Calculated properties

## CsLi3S2 (P-4m2)
SevenNet-0 (machine-learned potential) results
volume: 24 Å³/atom

## As2Ga2S3Te3 (R3m, rhombohedral)
r2SCAN+rVV10 results
volume: 23 Å³/atom

## C10H9BrClNO2 (P21), at 8 GPa
HSE06+D3 results
volume: 8 Å³/atom
experiment: C10H9BrClNO2 (P21) at ambient pressure: volume 10.69 Å³/atom (110 K, diffraction)

## In3Fe2 (P-3m1, trigonal), (0001) in-plane biaxial strain of +1%
r2SCAN meta-GGA results
volume: 20 Å³/atom

## HgCd2SnS4 (I-42m, tetragonal)
DFT (PBEsol) results
volume: 27 Å³/atom

## SnSi8C (R3m, rhombohedral), uniaxial [11-20] strain of -0.8%
r2SCAN meta-GGA results
volume: 19 Å³/atom

## ZnBeSe2 (Cm, monoclinic), uniaxial [010] strain of +0.8%
r2SCAN meta-GGA results
volume: 20 Å³/atom

## CrCuTe2 (R-3m, rhombohedral), at 6 GPa
r2SCAN meta-GGA results
remark: doubtful: it relaxed to a cell whose proportions differ from the given one's by over 8%
volume: 25 Å³/atom

## InNaO2 (R-3m, rhombohedral)
DFT-LDA results
volume: 12 Å³/atom

## Al6Ag2NiMo (Amm2, orthorhombic), uniaxial [100] strain of -3%
HSE06 hybrid DFT results
volume: 15 Å³/atom

## MnBaO2 (P3121, trigonal)
DFT (PBEsol) results
volume: 17 Å³/atom

## Ga2YAg3Se6 (I-4, tetragonal)
PET-MAD-S 1.6 (machine-learned potential) results
volume: 27 Å³/atom